{"compound": "ScSb3Se3Te3", "space_group": "Cm", "method": "PBE+D3(BJ)", "formation energy [eV/atom]": -0.49}
{"compound": "bcc Fe", "measured": "ordered moment = 2.175 μB (α, for Fe, 300 K, spin moment)", "method": "PW91", "N(E) within ~0.2 eV of EF [states/eV per atom]": 0.912, "mean magnitude of the group velocity on the Fermi surface [10⁵ m/s]": 4.243, "spin polarization P close to the Fermi level [%]": 46.28, "maximum local spin moment [μ_B]": 2.165}
{"compound": "LiGa3", "space_group": "Pm-3m", "system": "-2.4% equibiaxial strain in (111)", "method": "DFT-LDA", "remark": "without LO-TO splitting", "highest phonon wavenumber at q = 0 (without LO–TO splitting) [1/cm]": 356}
{"compound": "Cd3SrF8", "space_group": "Pm-3m", "system": "2 GPa", "method": "HSE06@PBE", "calculated minimum vertical band gap [eV]": 5.726}
{"compound": "In5PAs4", "space_group": "Cm", "system": "-4.5% biaxial strain in the (001) plane", "method": "r2SCAN meta-GGA", "calculated Eg [eV]": 0.29}
{"compound": "HfS2", "space_group": "P-3m1", "system": "on the lattice of HfSe2", "method": "optB88-vdW", "calculated minimum vertical band gap [eV]": 2.003}
{"compound": "ZnPtNb4", "space_group": "C2/m", "method": "DFT-LDA", "average volume per atom [Å^3/atom]": 16.3}
{"compound": "Os2LuSi2", "space_group": "I4/mmm", "system": "(100) plane strained biaxially by +3%, remaining dimensions unchanged", "method": "r2SCAN meta-GGA", "avg. NN distance rNN [Å]": 2.551, "shortest bond length from Si to its first coordination sphere [Å]": 2.393, "maximum first-shell bond length around silicon [Å]": 2.553}
{"compound": "Lu2CrFeO6", "space_group": "P21/c", "method": "r2SCAN meta-GGA", "maximum local spin moment [μ_B]": 4.080}
{"compound": "Tl3CdNa4", "space_group": "P-4m2", "method": "PET-OMAD-S (machine-learned potential)", "formation energy [eV/atom]": -0.13}
{"compound": "Pd", "space_group": "Fm-3m", "measured": "C44 = 71.73 GPa (single crystal, 300 K), Poisson's ratio = 0.39 (polycrystal, 295 K), longitudinal speed of sound = 4540 m/s (fcc, 293 K), transverse speed of sound = 1900 m/s (fcc), Debye temperature = 275 K (fcc, calorimetric, approximate)", "method": "DFT (PBEsol)", "C44 [GPa]": 76.61, "Poisson's ratio νH in the Hill approximation": 0.382, "polycrystalline P-wave velocity [km s⁻¹]": 4.757, "shear sound speed (polycrystalline) [km s⁻¹]": 2.080, "θD from the mean sound velocity [K]": 286.6}
{"compound": "MoW2Si6", "space_group": "Fmmm", "method": "SevenNet-0 (machine-learned potential)", "average volume per atom [Å^3/atom]": 13.7}
{"compound": "MgSiSb2", "space_group": "R3m", "method": "DFT-LDA", "formation energy [eV/atom]": 0.11}
{"compound": "As", "space_group": "Imma", "system": "2 GPa", "method": "optB88-vdW", "N(E) within ~0.4 eV of EF [states/eV per atom]": 0.123, "enthalpy relative to the Cmce phase [meV atom⁻¹]": -17.88}
{"compound": "YAg2", "space_group": "Fd-3m", "system": "in the unit cell of Li2Y", "method": "DFT-LDA", "avg. NN distance rNN [Å]": 3.011, "avg. NN distance at the Ag site (6 neighbors) [Å]": 2.847}
{"compound": "La3MnPbO8", "space_group": "Cmcm", "method": "PBE+U", "magnetic moment per atom [Bohr magnetons per atom]": 0.15}
{"compound": "Hf2Ba2Se3Te3", "space_group": "P-6m2", "system": "2 GPa", "method": "DFT (PBE)", "N(E) within ~0.2 eV of EF [states/eV per atom]": 0.288}
{"compound": "InAl2GaPAs3", "space_group": "Pm", "system": "+1.5% biaxial strain in the (001) plane, other dimensions held", "method": "MS2", "remark": "doubtful", "harmonic average of the effective mass of holes over crystal directions [m_0]": 0.215}
{"compound": "ZrTiBa2O6", "space_group": "Fm-3m", "method": "rigid-ion Morse (force field)", "average volume per atom [Å^3/atom]": 13.7}
{"compound": "Ga6PN5", "space_group": "P31m", "system": "+1.5% biaxial strain in the (0001) plane, other dimensions held", "method": "PBE+D2", "calculated minimum vertical band gap [eV]": 1.248}
{"compound": "TaMo3C4", "space_group": "Pm-3m", "method": "rVV10", "average volume per atom [Å^3/atom]": 10.8}
{"compound": "Ga2AlAs3", "space_group": "I-4m2", "system": "+3% uniaxial strain along [110], other dimensions held", "method": "SevenNet-l3i5+D3(BJ) (machine-learned potential)", "energy difference ΔE with respect to the unstrained lattice [meV atom⁻¹]": 5.899, "uniaxial stress (tension positive) [GPa]": 2.765}
{"compound": "CaCu5-type Cu5Gd", "system": "uniaxially strained by +2% along [11-20]", "measured": "unstrained Cu5Gd (P6/mmm): volume = 15.02 Å³/atom (diffraction)", "method": "DFT (PBEsol)", "average volume per atom [Å^3/atom]": 14.6}
{"compound": "Ba3SrTa2O9", "space_group": "P-3m1", "system": "-1.5% biaxial strain in the (0001) plane", "method": "HSE06@PBE", "calculated minimum vertical band gap [eV]": 5.350}